Crystal  Symmetry  System  Theory  Remark  Result  experimental value
Pt  Fm-3m  -  DFT (PBE)  -  mean atomic volume 15.6 Å³/atom  volume = 15.08 Å³/atom (diffraction)
bcc barium  -  -  DFT (LDA)  -  density of electronic states g(E) within roughly 0.2 eV on either side of the Fermi level 0.971 states/eV per atom; average vF 4.602 10⁵ m/s; polarization-averaged intraband plasma energy 3.536 eV; directionally averaged resistivity–mean free path product 20.42 10⁻¹⁶ Ω m²  -
A7 antimony  -  -  PBE+D4  -  polarization-averaged intraband plasma energy 2.587 eV; Drude plasma frequency for light polarized in the basal plane 2.882 eV; Drude plasma energy ħω_p along the c axis 1.863 eV; directionally averaged resistivity–mean free path product 69.65 10⁻¹⁶ Ω m²; basal-plane ρλ 59.16 10⁻¹⁶ Ω m²  -
NaCaAs  P4/nmm  -  PET-OMAD-S+D3(BJ) (machine-learned potential)  without LO-TO splitting  highest optical phonon frequency at Γ 254 cm-1  -
Os (osmium)  #194  at 6 GPa  DFT (PBE)  -  basal-plane ρλ 6.412 10⁻¹⁶ Ω m²; (ρλ)_c 4.341 10⁻¹⁶ Ω m²  -
nickeline (nickel arsenide)  -  +0.75% uniaxial strain along [0001]  CHGNet 0.3.0 (machine-learned potential)  -  energy relative to the unstrained structure 0.199 meV atom⁻¹; stress along the uniaxial loading direction (positive for tension) 0.568 GPa  -
defect chalcopyrite cadmium thiogallate  #82  -  DFT (PBEsol)  without LO-TO splitting  highest optical phonon frequency at Γ 359 cm-1  highest zone-centre phonon = 367 cm⁻¹ (infrared reflectivity)
Li2 O2 Pd1  #71  -1.5% uniaxial strain along [010]  DFT (PBEsol)  doubtful  hole effective mass mh* harmonically averaged over directions 2.280 m_e  -